1. orthorhombic F2 Ge1 in P2_12_12_1: r2SCAN+rVV10 density 4.02 g/cm³, energy above competing phases 21 meV/atom, cohesive energy 4.15 eV/atom [experimental value: density 3.64 g/cm³ (orthorhombic, 298 K), cohesive energy 4.19 eV per atom (heats of formation)]
2. orthorhombic neptunium gallium silicide (NpGa2Si) in Cmcm: r²SCAN volume 18.8 Å³ per atom
3. GaAs (dopant: Ge, doping density: 10^17.9/cm³, growth: 1000 °C at anion share 0): HSE (33% exact exchange) defect energies in mass action (remark: in holes, at the solubility limit) log10 of the doping limit per cm³ 19.82
4. triclinic B2 F2 H10 Sr3 in P-1: r2SCANh energy of formation -1.15 eV per atom
5. InSe: monolayer InSe with 3 O and 1 Se added, structure a10cf1: r²SCAN energy from the start -7.34 eV
6. Cs3Cd2Cl7 in I4/mmm: HSE06+D3 volume 30.8 Å³ per atom
7. ZnS2O6F2 in R-3: r²SCAN volume 13.9 Å³ per atom
8. tetragonal Sr-Th-Au compound SrTh3Au2 in P4/mmm, (103) facet: r²SCAN work function 3.14 eV
9. monoclinic zinc aluminum fluoride (ZnAlF5) in C2/c: r²SCAN density 3.95 g/cm³, energy above competing phases 41 meV/atom, cohesive energy 4.63 eV/atom
10. hexagonal niobium silicide (Nb5Si3) in P6_3/mcm: r²SCAN net moment 0.00 μB per atom
11. solid solution of 20 mol% GaAs in GaP, Hg-doped at a level of 10^16.5 cm⁻³, grown under hydrogen (10^−1.5 bar, 725 °C, anion share 0) and thermally annealed at 375 °C: VASP (PBEsol with hybrid band edges) (remark: in holes, at the solubility limit) log10 of the doping limit per cm³ 15.56
12. monoclinic Li3 O4 Sb1 in P2/c: r²SCAN energy of formation -2.02 eV per atom
13. Si:Al (N_Al = 10^18 cm⁻³, T_growth = 700 °C): VASP (PBEsol with hybrid band edges) log10 of the holes per cm³ 17.93, acceptor level 0.0327 eV, supersaturation -0.0602 eV
14. orthorhombic Ir-Zn compound Ir3Zn in Imm2: r²SCAN density 18.99 g/cm³, energy above competing phases -2 meV/atom, cohesive energy 5.83 eV/atom, states at Fermi level 0.44 per eV per atom
15. monoclinic lithium lanthanum niobium oxide (LiLa2NbO6) in P2_1/c: HSE06 calculated least direct gap 5.17 eV
16. TaOAt2 in C2/m: HSE06+D3 calculated least direct gap 1.56 eV, density 9.48 g/cm³, energy above competing phases -22 meV/atom
17. orthorhombic ordered Ga0.5Al1.5O3 in Pna2_1: HSE06 calculated band gap 5.88 eV [experimental value: Ga0.5Al1.5O3 (alloy, R-3c): band gap 7.88 eV (film, XPS energy-loss onset)]
18. orthorhombic potassium lithium oxide (KLiO) in Cmce: r²SCAN volume 14.5 Å³ per atom
19. rhombohedral Cs-Pd-Hg compound Cs2Pd3Hg5 in R-3m, non-spin-polarized: r²SCAN volume 29.2 Å³ per atom
20. TiC on nitride planes Al·Al·Al·Al·Al·Al·Al·Al·Ga·Ga on GaN at +0.5% strain, In in channel plane 5: our DFT code (PBE) (remark: planes in order from the GaN) sheet density 5.36 10¹²/cm², least buckling of a nitride plane 0.58 Å, depth of the electron gas 10.2 Å, subband splitting 0.902 eV
21. monoclinic Ge1 Na2 O4 Zn1 in Pc: the study of doping limits (r2SCAN, against HSE06's band edges) n-type doping limit below the conduction-band bottom -0.27 eV, p-type doping limit above the valence-band top 1.50 eV
22. trigonal Al1 Ge1 Se1 in P-3m1: HSE06 calculated band gap 1.45 eV
23. Ho4NiBi3 in Pmm2, no spin: r²SCAN volume 28.8 Å³ per atom
24. orthorhombic titanium niobium tin hydride (TiNb2SnH2) in Ama2, (110) facet: r2SCAN+rVV10 surface energy 1.87 J/m²
25. WSe2, doped with 10^19.3 cm⁻³ Ta, grown at 650 °C with anion share 0.6: HSE06 defect energies with mass action (remark: in holes, at the solubility limit) log10 of the doping limit per cm³ 20.59
26. ilmenite-type ZnMnO3: r2SCAN+U density 5.72 g/cm³, energy above competing phases 8 meV/atom
27. tetragonal Th-Nb-Rh compound ThNbRh in P4/nmm: r2SCAN+rVV10 energy of formation -0.46 eV per atom
28. C15 ZrMo2: PBE volume 18.4 Å³ per atom [experimental value: volume 17.92 Å³/atom (diffraction)]
29. tetragonal calcium tungsten oxide (CaWO4) in I4_1/a: r²SCAN mean electron mass 3.93 electron masses
30. Al4Hf3S12 in C2/m, (110) surface: r2SCAN+rVV10 surface energy 0.82 J/m²
31. orthorhombic calcium scandium germanide (Ca3ScGe4) in Pmm2: r²SCAN net moment 0.00 μB per atom
32. Cu2O, doped with 10^15 cm⁻³ Li, grown at 1100 °C with anion share 1: HSE06 defect energies in mass-action equilibrium log10 of the compensating charge per cm³ 15.61